Computed values

| compound | symmetry | system | theory | remark | result | lab value |
|---|---|---|---|---|---|---|
| trigonal WSiGe | No. 153 | +1.5% uniaxial strain along [0001] | PBE0 | - | calculated bandgap energy 1.1 eV | - |
| tetragonal ordered HgS0.5Se0.5 | No. 115 | - | PBEsol0 | - | calculated bandgap energy 0.0 eV | - |
| tetragonal YPtBi | No. 131 | - | PBEsol | - | near-Fermi-level density of states (DOS, window half-width ≈ 0.2 eV) 0.524 states/eV per atom | - |
| hexagonal WSiC2 | No. 186 | - | r²SCAN | - | minimum optical phonon frequency ω_min at the Γ point (imaginary modes negative) 63.63 1/cm | - |
| In2TeSe | P3m1 | - | rev-vdW-DF2 | without LO-TO splitting | highest Γ-point phonon frequency 203 1/cm | - |
| zinc-blende InP | - | -1% uniaxial strain along [110] | GFN1-xTB (tight binding) | without LO-TO splitting | highest Γ-point phonon frequency 335 1/cm | unstrained InP (zinc blende (B3), F-43m): highest zone-centre phonon = 306.9 cm⁻¹ (confocal micro-Raman) |
| tetragonal ordered Sr0.5Ca0.5SnO3 | No. 123 | on the lattice of SrPbSn2O6 | r²SCAN | - | electron band mass 0.22 m₀ | - |
| Ni4GeSi3 | R3 | -1% biaxial strain in the (0001) plane | PBE | - | cell parameter a 6.370 Å; unit cell dimension c 8.105 Å; crystallographic density D_x 6.851 g cm⁻³; ⟨d_NN⟩ 2.377 Å; shortest center-to-vertex distance in the Ni coordination polyhedron 2.352 Å; maximum first-shell bond length around nickel 2.888 Å | - |
| tetragonal ordered Ge0.75Si0.25 | No. 115 | - | HSE06 | - | calculated minimum direct energy gap 1.218 eV | - |
| rhombohedral NaBiSe2 | No. 160 | - | MACE-MPA-0 (machine-learned potential) | - | single-crystal elastic constant C11 39.72 GPa; single-crystal elastic constant C12 41.56 GPa; single-crystal elastic constant C13 14.27 GPa; single-crystal elastic constant C33 16.61 GPa; single-crystal elastic constant C44 2.78 GPa | - |
| cubic MoPtSi | No. 216 | - | PBE | - | heat of formation 0.1 eV atom⁻¹ | - |
| w-InN | - | -1.5% uniaxial strain along [0001] | PBEsol | - | cell parameter a 3.547 Å; unit cell dimension c 5.621 Å; crystallographic density D_x 6.986 g cm⁻³; ⟨d_NN⟩ 2.150 Å; shortest center-to-vertex distance in the N coordination polyhedron 2.150 Å; maximum first-shell bond length around nitrogen 2.155 Å | unstrained InN (hexagonal, P63mc): density = 6.88 g/cm³ (298 K); unstrained InN (wurtzite, P63mc): a = 3.545, c = 5.703 Å (polycrystal, c-axis oriented) |
| B7N6P | I-4m2 | - | PBE | doubtful: it includes the strain energy of another functional's geometry | heat of formation -0.8 eV atom⁻¹ | - |
| tetragonal CuInSe2 | No. 115 | +2% biaxial strain in the (001) plane | r²SCAN | - | average volume per atom 25 Å3/atom | unstrained CuInSe2 (I-42d): volume = 24.26 Å³/atom (diffraction) |
| orthorhombic Sr2WCrO6 | No. 69 | - | r²SCAN | - | net magnetization 0.0 μB/atom | - |
| tetragonal AgCuCd2 | No. 123 | - | PBE | - | near-Fermi-level density of states (DOS, window half-width ≈ 0.2 eV) 0.277 states/eV per atom; mean Fermi velocity ⟨v_F⟩ 11.88 10⁵ m/s | - |
| Ge2BiSb3Te8 | Pm | +1.5% biaxial strain in the (001) plane, other dimensions held | HSE06@PBE | doubtful: the k-points may have missed a band edge, or a crossing of bands | calculated bandgap energy 0.4 eV | - |
| trigonal InAsAl2P4 | No. 156 | - | PBE+D3(BJ) | doubtful | near-Fermi-level density of states (DOS, window half-width ≈ 0.2 eV) 0.139 states/eV per atom | - |
| hexagonal VN | No. 194 | - | RPBE | - | near-Fermi-level density of states (DOS, window half-width ≈ 0.2 eV) 0.369 states/eV per atom; mean Fermi velocity ⟨v_F⟩ 2.811 10⁵ m/s | - |
| rhombohedral Bi | - | - | LDA | - | average volume per atom 34 Å3/atom | volume = 35.38 Å³/atom (diffraction) |
| beta-NaFeO2-type MgSiN2 | - | +1% biaxial strain in the (010) plane | PBEsol | - | average volume per atom 11 Å3/atom | - |
| cubic MnFePt6 | No. 225 | - | r²SCAN | - | average volume per atom 15 Å3/atom | - |
| Sb2Se3 | - | sheet | RPBE | - | CBM depth below vacuum 4.3 eV | - |
| orthorhombic AuGaH4 | No. 65 | - | PBE+D3(BJ) | - | heat of formation 0.3 eV atom⁻¹ | - |
| hexagonal Hf5ZrN6 | No. 187 | -3% biaxial strain in the (0001) plane, other dimensions held | PBEsol | - | near-Fermi-level density of states (DOS, window half-width ≈ 0.4 eV) 0.259 states/eV per atom; strain energy E_s 50.62 meV/atom; avg. in-plane stress (+ = tension) -24.12 GPa | - |
| monoclinic ordered In0.5Ga0.5P0.5As0.5 | No. 8 | - | WC | - | calculated minimum direct energy gap 0.266 eV | - |
| chalcopyrite CdSiP2 | - | - | r²SCAN | - | calculated bandgap energy 1.6 eV | band gap = 2.2 eV (chalcopyrite, 298 K) |
| cubic Cs2ScTlCl6 | No. 225 | +1.6% biaxial strain in the (001) plane | MACE-MPA-0 (machine-learned potential) | - | strain energy E_s 2.518 meV/atom; avg. in-plane stress (+ = tension) 0.679 GPa | - |
| FeBr2 | - | sheet, +3% biaxial strain in its plane | LDA (VWN) | - | net magnetization 1.3 μB/atom | - |
| SbInS2Te | Imm2 | - | PBE | - | crystallographic density D_x 4.127 g cm⁻³; ⟨d_NN⟩ 2.589 Å; cell parameter a 7.808 Å; unit cell dimension b 9.077 Å; unit cell dimension c 9.727 Å; average distance from the In site to its 4 nearest neighbors 2.626 Å | - |
| berlinite (AlPO4) | - | -1.5% uniaxial strain along [11-20] | PBEsol | - | electron band mass 0.51 m₀ | - |
| orthorhombic PtAgCuAl | No. 47 | +2% biaxial strain in the (001) plane | PBE | - | average volume per atom 15 Å3/atom | - |